Computed values

rubidium potassium ruthenium oxide (Rb2K3RuO6) in C2/m; r2SCAN; cell volume per atom: 18 Å3/atom
Li2NpSnCl8 in P-1; r2SCAN+U; cell volume per atom: 28 Å3/atom
K4CdCl6 in R-3c; r2SCAN+rVV10; cell volume per atom: 28 Å3/atom [experiment: volume = 27.64 Å³/atom (diffraction)]
magnesium iron iridium boride (Mg2FeIr5B2) in P4/mbm; r2SCAN; cell volume per atom: 13 Å3/atom